DFT results

| Crystal | Symmetry | Method | Atomic volume [Å^3/atom] | expt. |
|---|---|---|---|---|
| Al7Pt2Ho3 | R-3m | DFT-r2SCAN | 18.5 | - |
| Hf2Si (dihafnium silicide) | P6222 | DFT-r2SCAN | 18.6 | - |
| Ni3Be2Zn2 | I4/mmm | DFT-r2SCAN | 10.3 | - |
| Sc4ZnN3 | P63/mmc | DFT-r2SCAN | 13.6 | - |
| SiO2 | P61 | DFT-r2SCAN | 16.5 | SiO2 (P3121): volume 12.58 Å³/atom (diffraction) |
| AlW2Ti2ZrC4 | P63/mmc | DFT-r2SCAN | 11.9 | - |
| Zr2Mg2N | P-3m1 | DFT-r2SCAN | 19.0 | - |
| Pu2C3-type diyttrium tricarbide | - | DFT-r2SCAN | 14.0 | - |